Simulation summary

[GGA-PBEsol] half-Heusler ScNiBi [F-43m] (remark: without LO-TO splitting): highest phonon wavenumber at q = 0 (without LO–TO splitting) = 224 1/cm
[PET-MAD-S 1.6 (machine-learned potential)] TaMo2CN2 [P-6m2]: shear modulus (VRH average) = 160.9 GPa, Hill-averaged Young's modulus = 406.5 GPa, elastic constant C11 = 490.4 GPa, elastic constant C12 = 179.7 GPa, elastic constant C13 = 155.3 GPa, elastic constant C33 = 624.1 GPa
[GGA-PBEsol] CaCN2 (calcium cyanamide) [R-3m]: elastic constant C13 = 56.70 GPa, elastic constant C33 = 214.2 GPa, elastic constant C44 = 6.86 GPa, Voigt-Reuss-Hill Poisson ratio ν_VRH = 0.378
[r²SCAN] tetragonal LaC2 [I4/mmm], +2% uniaxial strain along [110], other dimensions held: electronic DOS in a window of about ±0.2 eV centered on the Fermi energy = 0.318 states/eV per atom, mean Fermi velocity ⟨v_F⟩ = 7.622 10⁵ m/s, unscreened plasma energy averaged over polarisation directions = 5.816 eV, ⟨ρλ⟩ (orientational average) = 12.54 10⁻¹⁶ Ω m²
[GGA-PBEsol] TaWSi4 [Cmmm]: electronic DOS in a window of about ±0.2 eV centered on the Fermi energy = 0.234 states/eV per atom, unscreened plasma energy averaged over polarisation directions = 4.317 eV, ⟨ρλ⟩ (orientational average) = 17.74 10⁻¹⁶ Ω m²
[PET-OMAD-S (machine-learned potential)] AlB2-type magnesium diboride [P6/mmm]: ΔE_f = -0.14 eV per atom; vs experiment: formation enthalpy -55.66 kJ/mol (calorimetry)
[GGA-PBE] fcc Ir [Fm-3m], -3% biaxial strain in the (001) plane: (ρλ)_ab = 3.740 10⁻¹⁶ Ω m², out-of-plane (c-axis) ρλ product = 3.236 10⁻¹⁶ Ω m²
[PET-OMAD-S (machine-learned potential)] fluorite-type scandium dihydride: average volume per atom = 8.8 Å³/atom; vs experiment: volume 9.12 Å³/atom (diffraction)
[PBE0] zircon-type lutetium orthovanadate: theoretical smallest valence-to-conduction band gap at the same k-point = 5.153 eV; vs experiment: band gap 3.76 eV (optical absorption)
[LDA] B2NP [P-4m2], (001) in-plane biaxial strain of -1.5%, no out-of-plane cell relaxation: hole effective mass m_h* harmonically averaged over directions = 0.299 m_e
[PET-OMAD-S (machine-learned potential)] fcc silver, at 3 GPa: K_0 = 134 GPa; vs experiment: Ag (Fm-3m) at ambient pressure: bulk modulus 101.2 GPa (single crystal, from literature single-crystal elastic constants)
[GGA-PBEsol] HfNbGe2 [P4/mmm]: ΔE_f = -0.39 eV per atom
[PET-MAD-S 1.6 (machine-learned potential)] IrCu [P-6m2]: min. optical phonon freq. at Γ (imag. as negative) = 111.5 1/cm
[GGA-PBEsol] ordered Mg0.25Zn0.75O [Pm-3m]: transverse wave speed c_T in a polycrystalline solid = 3.674 km s⁻¹, Debye temperature from elastic constants = 573.8 K
[LDA] rutile germania [P42/mnm]: theoretical E_gap = 1.50 eV; vs experiment: band gap 4.68 eV (rutile)
[GGA-PBEsol] Mo2NbCN2 [P3m1], on the lattice of Ta2NbCN2: ρ(300 K) = 33.8 μΩ cm